Simulation summary

Within SevenNet-l3i5+D3(BJ) (machine-learned potential), LaLuNb2O8 (I-4) is found to have a cell volume per atom of 13 Å^3/atom. Within rev-vdW-DF2, WMo2ReSe8 (Pmm2, orthorhombic) is found to have a ΔHf of -0.5 eV/atom. Experiment gives unstrained Bi2Te3 (R-3m) a hole mass of 0.21 m_e (300 K). Within PBE+D3(BJ), Bi2Te3 (R-3m, rhombohedral) ((0001) plane strained biaxially by +1.5%, remaining dimensions unchanged) (remark: doubtful: the gap is so narrow that the bands may be inverted) is found to have a directional harmonic mean hole mass ⟨1/mh*⟩⁻¹ of 0.066 m_e. Within MACE-MPA-0 (machine-learned potential), Ba2ScGaO4F2 (I4/mmm, tetragonal) is found to have a cell volume per atom of 14 Å^3/atom. NbSiC2 (Pm, monoclinic) was studied in PET-OMAD-S (machine-learned potential), where its bulk modulus equals 199 GPa. Within PBE, Cs2MnS2 (Ibam, orthorhombic) (uniaxial [001] strain of -2%) is found to have a total magnetic moment per atom of 1.0 μB/atom. Experimentally, LaSe (Fm-3m) has a volume of 27.82 Å³/atom (diffraction). rock-salt LaSe (Fm-3m) was studied in LDA, where its cell volume per atom equals 27 Å^3/atom. ScN (P63/mmc, hexagonal) (relaxed from P63/mmc) was studied in r²SCAN, where its density of states N(E) averaged over approximately EF ± 0.2 eV equals 0.037 states/eV per atom. Within PBE, Sr2ZrPbO6 (P4/mmm) (remark: without LO-TO splitting) is found to have a highest optical phonon frequency at Γ of 748 cm⁻¹. Experimentally, LiBr (NaCl type, Fm-3m) has a formation enthalpy of -83.9 kcal/mol (298 K). Within PET-OMAD-S+D3(BJ) (machine-learned potential), CsCl-type LiBr is found to have a ΔHf of -1.5 eV/atom. Co3NiAl4 (R3, rhombohedral) was studied in PET-OMat-S (machine-learned potential) (remark: without LO-TO splitting), where its highest optical phonon frequency at Γ equals 396 cm⁻¹. As measured, RuAl (Pm-3m) has a shear modulus of 106 GPa (polycrystal, experimental column of Table 8) and a Young's modulus of 271 GPa (polycrystal, experimental column of Table 8). Within PBEsol, B2 RuAl (Pm-3m) is found to have a density of states N(E) averaged over approximately EF ± 0.2 eV of 0.773 states/eV per atom, a Hill-averaged shear modulus GH of 116.5 GPa, a modulus of elasticity (Hill average) of 297.3 GPa, a stiffness matrix element C11 of 342.9 GPa, a stiffness matrix element C12 of 159.9 GPa and a stiffness matrix element C44 of 137.0 GPa.